First-principles data

Crystal  Symmetry  Case  Functional  Remark  Result  expt.
GaInAsSb  R3m  +4.5% uniaxial strain along [0001], other dimensions held  LDA  -  E_strained − E_unstrained 18.22 meV/atom; uniaxial stress (tension positive) 4.602 GPa  -
RuSi2  Fm-3m, no. 225  at the lattice parameters of NiSi2  PBE  without LO-TO splitting  highest optical phonon frequency at Γ 346 cm^-1  -
ordered Mg0.375Cd0.625O  Pm, no. 6  -  PBEsol  -  volumetric mass density 5.463 g cm⁻³; mean nearest-neighbour (NN) spacing 2.067 Å; unit-cell parameter a 8.210 Å; lattice parameter b 3.451 Å; unit-cell parameter c 8.216 Å; β (conventional cell) 94.93 deg  -
hexagonal close-packed Ir  -  -2% (0001) biaxial strain  PBE  -  lowest optical phonon frequency at Γ (imaginary shown as negative) 116.4 cm^-1  -
ordered Ba0.5Ca0.5TiO3  I-42m, no. 121  -  rigid-ion Morse (force field)  doubtful  cell volume per atom 12.2 A^3/atom  -
CaO6Si2Zn clinopyroxene  -  -  r2SCAN+rVV10  -  cell volume per atom 11.0 A^3/atom  volume 11.10 Å³/atom (298 K, diffraction)
ZnTe  F-43m  -  PBEsol  -  cell volume per atom 27.9 A^3/atom  volume 28.22 Å³/atom (diffraction)
NbS2  -  sheet, -1.5% uniaxial strain in its plane, at right angles to a shortest lattice vector  PBEsol  -  electronic density of states near the Fermi level (within about 0.2 eV) 0.826 states/eV per atom; E_strained − E_unstrained 1.986 meV/atom; uniaxial stress as force per unit width (positive for tension) -1.397 N/m  -
AlGa5Sb6  Cm, no. 8  [010], [100] shear strain component = +5.4%  PET-OMat-S+D3(BJ) (machine-learned potential)  -  E_strained − E_unstrained 6.160 meV/atom; shear stress 1.248 GPa  -
MoReSe4  P-6m2, no. 187  pressure: 4.5 GPa  WC  -  electronic density of states near the Fermi level (within about 0.2 eV) 0.503 states/eV per atom  -
ordered Ge0.5Si0.5C  R3m, no. 160  -1% (11-20) biaxial strain  GFN1-xTB (tight binding)  -  E_strained − E_unstrained 3.114 meV/atom; average in-plane stress (tensile positive) -4.292 GPa  -
Al6Mg4O12S  I-43m, no. 217  -  PBE  -  lowest optical phonon frequency at Γ (imaginary shown as negative) 153.3 cm^-1; mean electronic dielectric constant ε_∞ 2.770; long-wavelength index of refraction (isotropic average) 1.664; linear birefringence (e-ray index minus o-ray index) 0.000  -